Calculations on antiperovskite Ag$_3$SI (Pm$\bar{3}$m, cubic) with r2SCAN+rVV10 yield a calculated direct gap E$_g$^dir of 1.47 eV. Experimentally, Ag3SI (α, Im-3m) has an optical gap of 1.47 eV (298 K, quenched, photoacoustic spectroscopy). With PBE, we obtain for hexagonal TiFeB (P$\bar{6}$2m, hexagonal) a heat of formation of -0.70 eV atom⁻¹. Calculations on tetragonal SrTiO$_3$ with HSE06 yield a net magnetic moment μ of 0.00 Bohr magnetons per atom. With r2SCAN, we obtain for Hf2SnO6 (P21/c) a density of 8.65 g cm⁻³, a decomposition energy ΔE$_d$ (compound minus competing phases) of 33 meV per atom and an E$_{coh}$ of 6.79 eV atom⁻¹. With r2SCAN, we obtain for RbGeICl2 (Cm) a heat of formation of -1.28 eV atom⁻¹. Calculations on orthorhombic PbBiTe$_2$Br (Pnma, orthorhombic) with HSE06 yield a calculated direct gap E$_g$^dir of 1.15 eV. Calculations on hexagonal Ta$_3$BAs$_2$ (P6$_3$/mmc, hexagonal) with PBE yield a density of 12.34 g cm⁻³, a decomposition energy ΔE$_d$ (compound minus competing phases) of -3 meV per atom, an E$_{coh}$ of 6.74 eV atom⁻¹ and a DOS at the Fermi level of 0.25 per eV per atom. Calculations on tetragonal CsKLi$_2$Br$_4$ (I$\bar{4}$, tetragonal) with r2SCAN yield a density of 3.19 g cm⁻³, a decomposition energy ΔE$_d$ (compound minus competing phases) of 44 meV per atom and an E$_{coh}$ of 3.09 eV atom⁻¹. With PBE, we obtain for orthorhombic Y$_4$Au$_5$Sb$_3$ (Amm2, orthorhombic) a density of 9.22 g cm⁻³, a decomposition energy ΔE$_d$ (compound minus competing phases) of 87 meV per atom, an E$_{coh}$ of 4.14 eV atom⁻¹ and a DOS at the Fermi level of 0.30 per eV per atom. Calculations on orthorhombic MoP$_2$ (Cmc2$_1$, orthorhombic) with r2SCAN yield a density of 5.92 g cm⁻³, a decomposition energy ΔE$_d$ (compound minus competing phases) of -23 meV per atom, an E$_{coh}$ of 4.69 eV atom⁻¹ and a DOS at the Fermi level of 0.17 per eV per atom. With r2SCAN, we obtain for hexagonal La$_5$Sn$_3$C (P6$_3$/mcm, hexagonal) a density of 6.41 g cm⁻³, a decomposition energy ΔE$_d$ (compound minus competing phases) of 45 meV per atom, an E$_{coh}$ of 4.87 eV atom⁻¹ and a DOS at the Fermi level of 0.74 per eV per atom. With r2SCAN, we obtain for monoclinic K$_2$Cu$_2$HfSe$_4$ (C2/m, monoclinic) a heat of formation of -1.15 eV atom⁻¹. Calculations on monoclinic Ba$_3$In$_2$P$_4$ (C2/c, monoclinic) with r2SCAN yield a density of 4.65 g cm⁻³, a decomposition energy ΔE$_d$ (compound minus competing phases) of -27 meV per atom and an E$_{coh}$ of 3.74 eV atom⁻¹. With r2SCAN+rVV10, we obtain for orthorhombic LiAuS (Fddd, orthorhombic) a density of 7.01 g cm⁻³, a decomposition energy ΔE$_d$ (compound minus competing phases) of -3 meV per atom and an E$_{coh}$ of 3.63 eV atom⁻¹. Calculations on Li3ZnAlS4 (C2221) with r2SCANh yield a heat of formation of -1.39 eV atom⁻¹. Calculations on rhombohedral Co$_3$Ga$_3$Ge (R3m, rhombohedral) with r2SCAN yield a calculated bandgap energy of 0.00 eV. With r2SCAN, we obtain for tetragonal Ti$_2$Nb$_2$Ga (I4/mmm, tetragonal) a net magnetic moment μ of 0.00 Bohr magnetons per atom. Calculations on rhombohedral Al$_3$O$_4$F (R$\bar{3}$, rhombohedral) with HSE06 yield a calculated direct gap E$_g$^dir of 8.26 eV. With r2SCAN, we obtain for trigonal Yb$_2$CH$_2$ (P$\bar{3}$m1, trigonal) a net magnetic moment μ of 0.00 Bohr magnetons per atom. Calculations on Ba3(BO3)P (P63/mmc) with r2SCAN+rVV10 yield an average volume per atom of 22.0 Å³ per atom. Experimentally, it has a volume of 22.13 Å³/atom (diffraction). With r2SCAN+rVV10, we obtain for orthorhombic As$_2$SeS$_2$ (Cmc2$_1$, orthorhombic) a calculated difference between the minimum direct gap and the fundamental band gap of the freestanding monolayer of 0.09 eV, a depth of the highest occupied state below the vacuum level in an isolated layer of 6.00 eV, a vacuum level difference across the freestanding monolayer of 1.08 eV, a calculated E$_g$(monolayer) − E$_g$(bulk) of 1.06 eV and a net magnetic moment per unit area of a freestanding monolayer of 0 μB per nm². With r2SCAN, we obtain for trigonal Cr$_2$SbO$_6$ (P$\bar{3}$1c, trigonal) a net magnetic moment μ of 0.56 Bohr magnetons per atom. With PBE, we obtain for B2 LuRh a modulus of elasticity in shear of 47.2 GPa and a modulus of elasticity of 125 GPa. Calculations on orthorhombic BeH(BH$_4$) (I2$_1$2$_1$2$_1$, orthorhombic) with r2SCAN yield an average volume per atom of 8.7 Å³ per atom. Calculations on orthorhombic UPtGe (Pnma, orthorhombic) with PBE yield a density of 14.28 g cm⁻³, a decomposition energy ΔE$_d$ (compound minus competing phases) of 6 meV per atom, an E$_{coh}$ of 5.81 eV atom⁻¹ and a DOS at the Fermi level of 1.52 per eV per atom. With r2SCAN, we obtain for rhombohedral LiCoFe$_4$O$_8$ (R3m, rhombohedral) a net magnetic moment μ of 1.00 Bohr magnetons per atom. With r2SCAN, we obtain for Sr2CrRuO6 (C2/m) a largest local moment of 2.15 Bohr magnetons, a magnetization of 0.00 T and a min(E$_{non}$-FM) − E$_{FM}$ of -286 meV per magnetic atom. With PBE, we obtain for orthorhombic TbMnSi$_2$ (Cmcm, orthorhombic) a modulus of elasticity in shear of 73.9 GPa and a modulus of elasticity of 184 GPa. Calculations on tetragonal AcMnSi (P4/nmm, tetragonal) with r2SCAN with spin-orbit coupling in second variation yield an orbital contribution μ$_L$ to the moment of the most magnetic atom in r²SCAN of -0.018 Bohr magnetons. With PBE, we obtain for tetragonal ZrGa$_4$ (P4/mmm, tetragonal) (NM calculation) a modulus of elasticity in shear of 33 GPa and a modulus of elasticity of 88 GPa. Calculations on monoclinic CuMg$_3$O$_4$ (C2/m, monoclinic) with r2SCAN yield a largest local moment of 0.67 Bohr magnetons, a magnetization of 0.00 T and a min(E$_{non}$-FM) − E$_{FM}$ of -7 meV per magnetic atom. Calculations on K3SbS2F4 (P-1) with r2SCAN yield an average volume per atom of 21.6 Å³ per atom.